Heusler Ni2NbAl: calculated and measured properties

### Debye temperature
| source | value | notes |
|---|---|---|
| lab | 280 K | calorimetric, low-temperature specific heat |
| lab | 300 K | calorimetric, low-temperature specific heat |
| GGA-PBEsol | 391.1 K | calculated |
| r²SCAN | 405 K | calculated |

### Lattice constant a
| source | value | notes |
|---|---|---|
| lab | 5.97 Å | - |
| r²SCAN | 5.946 Å | calculated |
| PBE0 | 5.937 Å | calculated |
| HSE06+D3 | 5.854 Å | calculated |
| revPBE+D3 | 5.894 Å | calculated |
| optB86b-vdW | 5.959 Å | calculated |
| vdW-DF2 | 6.106 Å | calculated |
| GGA-PBE | 5.994 Å | calculated |
| r²SCAN-L | 5.967 Å | calculated |
| rVV10 | 6.022 Å | calculated |
| HSE06 | 5.938 Å | calculated |
| LDA | 5.874 Å | calculated |
| BEEF-vdW | 6.013 Å | calculated |
| GGA-PBEsol | 5.925 Å | calculated |
| revPBE | 6.024 Å | calculated |

### Band gap
| source | value | notes |
|---|---|---|
| lab | 0 eV | Heusler, a metal, no gap |
| GGA-PBE | 0.00 eV | calculated |
| r²SCAN | 0.00 eV | calculated |
| GGA-PBEsol | 0.00 eV | calculated |
| LDA | 0.00 eV | calculated |